Calculated properties

## Hf2PtSi2 (space group P21/m), no spin
r2SCAN results
volume per atom: 16.5 Å3/atom

## GeMoO$_{5}$ (space group Ima2)
r2SCAN results
volume per atom: 13.8 Å3/atom

## Ni$_{3}$Cu$_{3}$Te (space group C2/m)
r2SCAN results
volume per atom: 14.0 Å3/atom

## SnMoN$_{2}$ (space group P2$_{1}$/m)
r2SCAN+rVV10 results
volume per atom: 13.1 Å3/atom

## MgCoTe$_{3}$ (space group P2$_{1}$)
r2SCAN+rVV10 results
volume per atom: 26.2 Å3/atom

## Y2RuO6 (space group C2)
r2SCAN results
volume per atom: 12.9 Å3/atom

## SiSe$_{2}$ (space group I$\bar{4}$2d)
HSE06 results
volume per atom: 52.7 Å3/atom
observed: SiSe2 (Ibam): volume 28.28 Å³/atom (diffraction)

## Ca$_{5}$P$_{8}$ (space group C2/m)
r2SCAN results
volume per atom: 22.5 Å3/atom

## Er$_{3}$Ni$_{4}$Ge$_{4}$ (space group Immm)
r2SCAN results
volume per atom: 16.2 Å3/atom

## ZrTiO4 (space group Pca21)
r2SCAN results
volume per atom: 10.9 Å3/atom

## Al$_{4}$O$_{5}$ (space group P2$_{1}$/c), no spin
r2SCAN results
volume per atom: 9.8 Å3/atom

## CrAl$_{15}$C$_{12}$ (space group R3m)
PBEsol results
volume per atom: 11.5 Å3/atom

## GeTaS4 (space group P21/m)
r2SCAN+rVV10 results
volume per atom: 19.9 Å3/atom

## Pd$_{2}$InSb$_{3}$ (space group P2$_{1}$), no spin
r2SCAN+rVV10 results
volume per atom: 22.9 Å3/atom

## Lu$_{2}$VO$_{5}$ (space group C2/c)
r2SCAN+U results
volume per atom: 13.3 Å3/atom

## RhVO$_{4}$ (space group P$\bar{1}$)
r2SCAN results
volume per atom: 9.9 Å3/atom

## Ni3PdSb3 (space group P-3m1)
r2SCAN+rVV10 results
volume per atom: 16.9 Å3/atom

## TiCu$_{5}$ (space group F$\bar{4}$3m)
r2SCAN results
volume per atom: 12.5 Å3/atom

## Ir2MnSn (space group Pmmm)
r2SCAN results
volume per atom: 15.4 Å3/atom

## Co4Ge5 (space group P-4c2), no spin
r2SCAN results
volume per atom: 13.7 Å3/atom

## NiAl$_{2}$O$_{5}$ (space group P$\bar{1}$)
r2SCAN+U results
volume per atom: 8.9 Å3/atom

## V$_{6}$ZnSn (space group P4/mmm)
r2SCAN results
volume per atom: 14.8 Å3/atom

## BeH(BH4) (space group C2221)
r2SCAN results
volume per atom: 10.2 Å3/atom

## Ga2AlSbTe6 (space group P1), no spin
r2SCAN+rVV10 results
volume per atom: 31.8 Å3/atom